Rh3 Sn2 Y1 (space group P6mm), neutral Rh$_{Sn}$ center, 36-atom cell; r2SCAN+D3(BJ); D(E) averaged from about 0.4 eV below to about 0.4 eV above E$_{F}$: 0.496 states/eV per atom
Mo$_{2}$N (dimolybdenum nitride) (space group Pmmn); r2SCAN meta-GGA; a-axis lattice constant: 2.887 Å; b-axis lattice constant: 4.191 Å; c: 5.951 Å
P4 Si1 Sn1 Zn2 (space group I$\bar{4}$), In$_{Si}$ center, 1 in 5; r2SCAN+rVV10; calculated widest band gap in the vicinity of the Fermi level: 1.435 eV; calculated electronic gap between occupied and empty levels: 0.000 eV
CaPtGa (space group P-6m2), neutral Pt-on-Ga antisite, 36-atom cell; optB86b-vdW; D(E) averaged from about 0.4 eV below to about 0.4 eV above E$_{F}$: 0.529 states/eV per atom
scheelite-type barium molybdate (space group I4$_{1}$/a), Pd$_{Mo}$ center, 1 in 4; DFT (PBEsol); substitution energy: 10.8 eV
Hf5 N4 (space group R$\bar{3}$m); r2SCAN+SOC; D(E) averaged from about 0.4 eV below to about 0.4 eV above E$_{F}$: 0.402 states/eV per atom
Zr2GaSb3 (space group P-4m2), W substituting for Zr, 1 in 8; r2SCAN+D3(BJ)-ATM+SOC; D(E) averaged from about 0.4 eV below to about 0.4 eV above E$_{F}$: 0.328 states/eV per atom
Ga2 Mg1 S1 Se1 Te2 (space group P1); DFT (PBEsol); arithmetic mean of the Voigt and Reuss shear moduli: 16.97 GPa; polycrystalline Young's modulus (Hill): 43.31 GPa; highest Gamma-point phonon wavenumber of the calculated cell: 328.9 1/cm; excess enthalpy over a mechanical mixture of P1 MgGa$_{2}$Se$_{2}$Te$_{2}$ and P1 MgGa$_{2}$S$_{2}$Te$_{2}$: 0.722 meV/atom; polycrystalline Poisson's ratio ν (Hill average): 0.276; longitudinal sound velocity v$_{l}$ (polycrystalline): 3.456 km s⁻¹
C4 Nb1 V5 (space group P4/m); r2SCAN meta-GGA; ΔE$_{f}$: -0.3 eV per atom
Ti2TaCu6 (space group P6/mmm); r2SCAN+SOC; D(E) averaged from about 0.4 eV below to about 0.4 eV above E$_{F}$: 0.515 states/eV per atom
Cu1 K2 Se4 V1 (space group Fddd), (100) slab, 6.9 Å film; r2SCAN meta-GGA (remark: doubtful: the run may have ended in a false, metastable or unconverged electronic or spin state); maximum local spin moment: 2.123 μ_B
ordered In$_{0.5}$Al$_{0.5}$Se (space group C2/c); r2SCAN meta-GGA; volume per atom: 27 A^3/atom
ordered Si$_{0.5}$Ge$_{0.5}$ (space group Pmma), (001) slab, 16.6 Å film, hydrogen-capped; HSE06 hybrid DFT; E$_{vac}$ − E$_{CBM}$: 3.6 eV
MgSnN2 (space group I-42d); HSE06 hybrid DFT; calculated band gap: 2.3 eV [experiment: MgSnN2 (alloy, Fm-3m): band gap 2.3 eV]
AgZnPO$_{4}$ (silver zinc phosphate) (space group I$\bar{4}$); PBEsol+U; CBM effective mass: 0.43 m0
Ca1 Cu2 Mg5 (space group Immm); OFR2 (remark: doubtful: it includes the strain energy of another functional's geometry); ΔE$_{f}$: 0.0 eV per atom